Within HISS, the (112̄0) surface of InAl₃PAs₃ (P3m1, trigonal) (6.1 Å thick film) is found to have a calculated lowest direct bandgap of 1.909 eV.
Within rev-vdW-DF2, HfZrTiVTe₈ (Cm, monoclinic) is found to have a calculated electronic band gap of 0.00 eV.
The (110) surface of Fr₂NaFeCl₆ (Fm3̄m, cubic) (14.6 Å thick film) was studied in r²SCAN+rVV10, where its net magnetization equals 0.50 Bohr magnetons per atom.
Within hybrid DFT (HSE06), BaNb₂O₆ (C2/m, monoclinic) is found to have a calculated widest DOS gap near the Fermi level EF of 5.008 eV and a calculated energy gap between occupied and unoccupied states of 5.008 eV. Experiment gives BaNb2O6 (C2221) a band gap of 3.84 eV (powder, diffuse reflectance).
Within optPBE-vdW, the (001) surface of Pt₂Cu₃ (P4₂/m, tetragonal) (7.6 Å thick film) is found to have a DOS near EF (about ±0.2 eV) of 0.744 states/eV per atom.
Within hybrid DFT (HSE06), a neutral P-site vacancy (V_P) (5-fold site) in Sr₂ScPd₇P₃ (I4̄m2, tetragonal) (vs. pure elements, 26 atoms/cell) (remark: doubtful: it includes the strain energy of another functional's geometry) is found to have an E_form of 2.38 eV.
The (101̄0) surface of ZrNi₂Sn (P6₃/mmc, hexagonal) (7.3 Å thick film) was studied in DFT (r2SCAN), where its average nearest-neighbor distance equals 2.452 angstrom, its film thickness measured between the outermost atomic centers equals 5.700 angstrom and its shortest interatomic distance d_min equals 2.291 angstrom.
Within DFT (PBEsol), Zr4Fe2Pt2SbAs3 (C2) is found to have a cell volume per atom of 18.2 Å³/atom.
Within DFT (r2SCAN), Mn6Ga5 (P63/mmc) is found to have a DOS near EF (about ±0.4 eV) of 0.587 states/eV per atom, a spin polarisation of the electronic states near the Fermi level of -43.39 % and a largest atomic spin magnetic moment of 3.637 Bohr magnetons.
Within DFT (PBEsol), a neutral Sb-site vacancy (V_Sb) (5-fold site) in Ca₂Rh₄InSb₃ (P4̄m2, tetragonal) (vs. pure elements, 30 atoms/cell) is found to have an E_form of 3.71 eV.
Within optB88-vdW, a neutral Pd-site vacancy (V_Pd) (site 2 of 3) in Pd₅AuAl₆ (P2/m, monoclinic) (simulation box of 24 atoms) is found to have a DOS near EF (about ±0.4 eV) of 0.287 states/eV per atom.
Within DFT (r2SCAN), the (100) surface of D022 NbAl3 (I4/mmm) (9.6 Å film) is found to have a surface energy σ of 2.18 J m⁻².